Task: estimate the r2SCAN result for LiCoMn3O8 (R-3m).
Answer: highest spin moment of any atom 2.950 μ_B

Q: What does PBEsol give for ordered Cd$_{0.2}$Zn$_{0.8}$O (No. 8)?
A: The calculated energy gap is 0.26 eV.

Q: What does PBE give for a sheet of BiGe2SbS5 (+0.75% biaxial strain in its plane) (remark: doubtful)?
A: The EA is 5.09 eV.

Task: estimate the MACE-MPA-0 (machine-learned potential) result for Be3CdO4 (I-42m) (on the lattice of Be3ZnO4).
Answer: bulk modulus B$_{0}$ 243 GPa

Q: What does LAK give for BiO$_{6}$RuSc$_{2}$ (No. 146) (remark: doubtful: it includes the strain energy of another functional's geometry)?
A: The formation energy is -2.46 eV/atom.

In experiments on HgTe (F-43m), the shear modulus is 14.6 GPa (290 K, Hill average from single-crystal stiffnesses) and the Young's modulus is 39.4 GPa (290 K, Hill average from single-crystal stiffnesses). In experiments on HgTe (zincblende, F-43m), the Debye temperature is 143 K (T → 0 limit, from elastic constants, ultrasonic pulse superposition).
Q: What does optB88-vdW give for wurtzite mercury(II) telluride (No. 186) (started as wurtzite)?
A: The polycrystalline shear modulus in the Voigt-Reuss-Hill approximation is 9.65 GPa, the Hill Young's modulus E$_{H}$ is 26.99 GPa, the c$_{33}$ is 72.35 GPa, the c$_{44}$ is 8.28 GPa, the speed of sound (shear waves, polycrystal) is 1.138 km/s and the Debye temperature from elastic constants is 115.5 K.

Q: What does PBE+U give for Eu4Ir7As6 (Im-3m)?
A: The mean atomic volume is 18.6 Å³ per atom.

Q: What does PBEsol give for C$_{2}$GePb$_{3}$ (No. 36) (at 8 GPa)?
A: The maximum distance from C to its first-shell neighbors is 2.291 Å and the relative volume variation is -9.460 %.

Q: What does r2SCAN give for hexagonal tungsten monocarbide?
A: The density of states within about 0.2 eV of the Fermi energy is 0.134 states/eV per atom, the ħω_p (directional average) is 3.243 eV, the unscreened plasma energy in the basal plane is 3.266 eV, the Drude plasma energy ħω_p along the c axis is 3.196 eV, the (ρλ)_avg over directions is 26.77 10⁻¹⁶ Ω m² and the basal-plane resistivity scaling figure of merit (ρ$_{0λ}$) is 25.45 10⁻¹⁶ Ω m².

Q: What does GFN1-xTB (tight binding) give for ordered MoS$_{0.5}$Se$_{1.5}$ (No. 156) (remark: doubtful: it relaxed to a cell whose proportions differ from the given one's by over 8%)?
A: The mean atomic volume is 19.6 Å³ per atom.

In the lab, TiH2 (I4/mmm) shows a formation enthalpy of -144.3 kJ/mol, or -0.4985 eV/atom (298.15 K).
Task: estimate the r2SCAN result for tetragonal titanium(II) hydride.
Answer: formation energy -0.55 eV/atom

Q: What does PBE give for NiAs-type TiSb (P63/mmc) (remark: without LO-TO splitting)?
A: The ω$_{max}$(Γ) is 235 cm^-1.

Measurements on unstrained FeNi (P4/mmm) find a volume of 11.49 Å³/atom (diffraction).
Task: estimate the MEAM (force field) result for FeNi (No. 8) (-2% biaxial strain in the (001) plane).
Answer: mean atomic volume 11.3 Å³ per atom

Task: estimate the revPBE result for AlHO$_{2}$ (No. 31) (remark: doubtful: it includes the strain energy of another functional's geometry).
Answer: energy relative to the Pnma phase 34.34 meV/atom

Experimentally, unstrained GaP (F-43m) has a band gap of 2.2 eV (surface-barrier photoresponse).
Task: estimate the GW (G₀W₀@PBE) result for zinc-blende GaP (F-43m) (-1% uniaxial strain along [110]).
Answer: calculated energy gap 1.97 eV

Task: estimate the MACE-MPA-0 (machine-learned potential) result for C$_{3}$CrMoTa (No. 156) (-2% biaxial strain in the (0001) plane).
Answer: strain energy 14.55 meV/atom and average in-plane stress (tensile positive) -12.01 GPa

Q: What does LDA give for AlGa$_{2}$O$_{6}$Sc (No. 8) (+4.5% biaxial strain in the (001) plane) (remark: doubtful)?
A: The harmonic mean of the directional hole effective masses is 1.139 m_e and the strain energy is 42.97 meV/atom.

Task: estimate the PET-OMAD-S+D3(BJ) (machine-learned potential) result for HfPtS$_{4}$ (No. 10).
Answer: mean atomic volume 18.4 Å³ per atom

Q: What does PBE give for CaMnTe$_{2}$ (No. 12)?
A: The harmonic mean of the directional hole effective masses is 0.391 m_e and the highest spin moment of any atom is 4.258 μ_B.

Task: estimate the LDA result for ordered W$_{0.25}$Mo$_{0.75}$Se$_{2}$ (No. 187) (+1.5% biaxial strain in the (0001) plane, other dimensions held).
Answer: strain energy 6.024 meV/atom and average in-plane stress (tensile positive) 3.458 GPa

Measurements on TiO2 (anatase, I41/amd) find an electron mass of 1 m_e (approximate).
Q: What does LDA give for fluorite titanium(IV) oxide (No. 225)?
A: The m$_{e}$* is 0.62 m_e.

Task: estimate the PBE result for AlAs$_{4}$GaIn$_{2}$ (No. 6) (+2% biaxial strain in the (001) plane).
Answer: unit-cell parameter a 7.073 Å, length of lattice vector b 4.292 Å, lattice parameter c 7.179 Å, theoretical density 4.769 g/cm³, mean nearest-neighbour distance 2.560 Å and minimum first-shell distance around Ga 2.539 Å

Q: What does PBEsol give for ordered Sc$_{0.5}$In$_{0.5}$N (No. 166)?
A: The mean atomic volume is 11.8 Å³ per atom.

Task: estimate the PBE result for GeHf$_{4}$O$_{16}$Si$_{2}$Sn (No. 115).
Answer: m$_{e}$* 0.69 m_e